Rb2Te3O7 in #2; DFT (r2SCAN); mean atomic volume 19.4 A^3/atom
intermetallic Mn5Co6Ga in #65; DFT (r2SCAN); mass density 8.45 g cm⁻³; energy above the convex hull of competing phases 53 meV atom⁻¹; atomisation energy per atom 4.09 eV/atom; D(EF) 0.59 per eV per atom
CaCo2O4 in Pnma, temperature: 300; Boltzmann equation in the hybrid HSE06; HSE06-BTE ⟨κl⟩ at 300 K 29.91 W m⁻¹ K⁻¹; lowest directional lattice thermal conductivity at 300 K from the Boltzmann transport equation with HSE06 18.31 W m⁻¹ K⁻¹; lattice thermal conductivity anisotropy ratio κ_max/κ_min at 300 K (BTE, HSE06) 2.85; HSE06 mean relative line width of the phonon modes at 300 K from the Peierls-Boltzmann equation 0.56 %; relative coherence contribution to the lattice thermal conductivity at 300 K (BTE, HSE06) 1.62 %
lanthanum mercury oxide La3HgO in #74; r²SCAN+rVV10; mass density 8.26 g cm⁻³; energy above the convex hull of competing phases -7 meV atom⁻¹; atomisation energy per atom 4.78 eV/atom; D(EF) 0.52 per eV per atom
rock-salt yttrium monosulfide in #225; anisotropic Eliashberg theory in r²SCAN; Tc (anisotropic Eliashberg, r2SCAN) 4.9 K [experiment: superconducting temperature = 1.9 K (NaCl type)]
CuAlSiSe4 in #82; r²SCAN with the gap of HSE06, with independent particles; highest principal refractive index n_max (1550 nm) 2.53
strontium ruthenium oxide Sr2Ru3O10 in #5, (100) slab; DFT (r2SCAN); surface energy 0.39 J m⁻²
BaGd2S4 in Pnma; hybrid DFT (HSE06); computed minimum direct band gap 2.66 eV; bandgap calculated with spin–orbit coupling (SOC) 2.65 eV
ordered Mg0.5Zn0.5S in #115; AMSET without the carriers' screening of phonons (r²SCAN's bands fitted to HSE06's, with spin-orbit coupling); AMSET hole drift mobility at T = 900 K 3 cm2/V·s; maximum p-type power factor at 900 K from AMSET 15.1 μW/(cm K²); AMSET thermopower at 900 K for 10¹⁹ cm⁻³ hole doping 584 μV/K; maximum p-type thermoelectric figure of merit at 900 K (assumed κL) 0.85; hole mobility μh at 900 K along the second-highest-mobility axis (AMSET) 3 cm2/V·s; polar optical phonon scattering rate of holes in the pure crystal at 900 K 448.6 per ps
intermetallic TbCu2In in #225; DFT-PBEsol; ΔHf -0.35 eV/atom
lithium magnesium germanate in #31; hybrid DFT (HSE06); computed minimum direct band gap 5.81 eV [experiment: band gap = 5.47 eV (orthorhombic Pmn2_1, powder, 300 K, diffuse reflectance spectroscopy)]
AlSiCN in Pmn21; hybrid DFT (HSE06); computed minimum direct band gap 4.78 eV; mass density 3.25 g cm⁻³; energy above the convex hull of competing phases 49 meV atom⁻¹
calcium nickel arsenide Ca2Ni12As7 in #174; DFT (r2SCAN); mass density 7.60 g cm⁻³; energy above the convex hull of competing phases 9 meV atom⁻¹; atomisation energy per atom 4.30 eV/atom; D(EF) 0.71 per eV per atom
LaSiTe3 in P21/c; DFT (r2SCAN); magnetic moment 0.00 μB/atom
defect chalcopyrite manganese thiogallate; hybrid DFT (HSE06); computed band gap 3.58 eV [experiment: band gap = 3.47 eV (single crystal, in the basal plane, spectroscopic ellipsometry)]
barium scandium oxide Ba3Sc2O6 in #139; DFT (r2SCAN); phononic thermal conductivity κph parallel to the crystallographic a axis at 300 K from the BTE at the r2SCAN level 5.04 W m⁻¹ K⁻¹; κL along b at 300 K (r2SCAN, phonon BTE) 5.04 W m⁻¹ K⁻¹; r2SCAN BTE lattice thermal conductivity along c at 300 K 3.26 W m⁻¹ K⁻¹; phonon mean free path at 50% cumulative lattice thermal conductivity at 300 K (BTE, r2SCAN) 17.0 nm; isotropic average of the lattice thermal conductivity tensor at 300 K without isotopic disorder (phonon Boltzmann equation, r2SCAN meta-GGA) 4.46 W m⁻¹ K⁻¹; τ_4ph⁻¹/τ_tot⁻¹ for heat-carrying modes (r2SCAN-BTE, T = 300 K) 9.5 %
half-Heusler NiZnSb, (110) slab, spin-unpolarized; DFT (r2SCAN); surface energy 1.05 J m⁻²
copper arsenide Cu2As in #129; r²SCAN+rVV10, from the optical spectrum; plasma frequency of the conduction electrons 6.37 eV
tin diselenide in #205, (221) slab; DFT (r2SCAN); surface energy 0.07 J m⁻²
zinc manganese oxide ZnMnO3 in #148; r²SCAN+U; bulk modulus B 192 GPa
ordered In0.75Al0.25P in #215; AMSET without the carriers' screening of phonons (r²SCAN's bands fitted to HSE06's, with spin-orbit coupling); AMSET hole drift mobility at T = 900 K 22 cm2/V·s; maximum p-type power factor at 900 K from AMSET 51.6 μW/(cm K²); AMSET thermopower at 900 K for 10¹⁹ cm⁻³ hole doping 523 μV/K; maximum p-type thermoelectric figure of merit at 900 K (assumed κL) 1.83; hole mobility μh at 900 K along the second-highest-mobility axis (AMSET) 22 cm2/V·s; polar optical phonon scattering rate of holes in the pure crystal at 900 K 108.2 per ps
magnesium molybdenum oxide Mg3MoO6 in #146; DFT (r2SCAN); magnetic moment 0.00 μB/atom
Sn2Te2Se in #166; Ziman's formula (on r²SCAN's electron-phonon coupling, with PBEsol's spin-orbit correction); relative increase in electron-phonon resistivity with temperature at 300 K in r²SCAN (spin-orbit correction included, if any) 0.341 % per K
bismuth oxysulfide in #58; r²SCAN+rVV10; ΔHf -1.11 eV/atom